DFT results

HSE run on CuAgZnBr4 (space group P1), P1 ordered phase, 50% dissimilar pairs finished: computed band gap = 2.79 eV
optB88-vdW run on MnCo2Al (space group Fm-3m) finished: computed band gap = 0.00 eV
vdW-DF-C09 run on Cd5Hg2Te7 (space group R3m), +3% (0001) biaxial strain, out-of-plane dimension fixed (remark: doubtful: the gap is so narrow that the bands may be crossed or inverted) finished: computed band gap = 0.07 eV
HSE run on Hf3Ge2SiN8 (space group R3m) finished: computed band gap = 0.89 eV
GW (G₀W₀@r²SCAN) run on Pb2SeTe (space group R-3m) finished: computed band gap = 0.92 eV; vs experiment: PbSe0.5Te0.5 (alloy, Fm-3m): band gap = 0.3 eV (300 K, optical gap)
r²SCAN run on L12 NbRu3, +2.4% uniaxial deformation along [110] finished: computed band gap = 0.00 eV; vs experiment: unstrained NbRu3 (phase not stated): band gap = 0 eV (a metal, no gap)
HSE run on Pu2Rh2In (space group P4/mbm), +1.5% shear strain between [110] and [001] finished: computed band gap = 0.00 eV
GGA-PBEsol run on In2Y2B3N7 (space group Imm2) finished: computed band gap = 0.00 eV
DD-RSH-CAM run on C3H5N5 (space group P21/c), under 1 GPa pressure finished: computed band gap = 6.99 eV
PBEsol+DMFT run on Na2VS2F (space group C2/m), +1.12% shear strain between [010] and [100] finished: computed band gap = 0.00 eV
WC run on AuPTe (space group Cm), -2.4% uniaxial deformation along [010] finished: computed band gap = 0.00 eV
HSE run on HfNb2WO10 (space group P4), under 10 GPa pressure finished: computed band gap = 3.19 eV